First-principles data

Calculations on CsAu2P [R-3m] with r2SCAN+rVV10 yield a ΔEf of -0.44 eV/atom.

With optB86b-vdW, we obtain for SbCNCl₆ [I4, No. 79] a ΔEf of -0.43 eV/atom.

With GGA-PBE, we obtain for hercynite (Al₂FeO₄) a ΔEf of -2.37 eV/atom. In the lab, it shows a formation enthalpy of -2.888 eV/atom (298.15 K, assessed experimental thermochemistry).

With r2SCAN+U, we obtain for Li2Fe2O5 [C2/m] a ΔEf of -1.64 eV/atom.

Calculations on SnCeSrBaO₆ [F4̄3m, No. 216] with r²SCAN yield a ΔEf of -2.92 eV/atom.

With r2SCAN+D4, we obtain for NSF [Cm, No. 8] a ΔEf of -0.47 eV/atom.

With r²SCAN, we obtain for TaMgLaBaO₆ [P2₁/m, No. 11] a ΔEf of -3.39 eV/atom.

Calculations on frankdicksonite (BaF₂) with r2SCAN+rVV10 yield a ΔEf of -4.22 eV/atom. When it is measured, the formation enthalpy is -1207.1 kJ/mol (298 K).

Calculations on LaSbOTe₂ [R3̄m, No. 166] with r2SCAN+rVV10 yield a ΔEf of -1.65 eV/atom.

Calculations on Ti3RhIr2Bi3 [Imm2] with r2SCAN+rVV10 yield a ΔEf of -0.57 eV/atom.

Calculations on RhNiSr₂O₆ [C2/m, No. 12] with r2SCAN+U yield a ΔEf of -1.84 eV/atom.

Calculations on AuRbSe₃ [C2/c, No. 15] with r2SCAN+rVV10 yield a ΔEf of -0.46 eV/atom.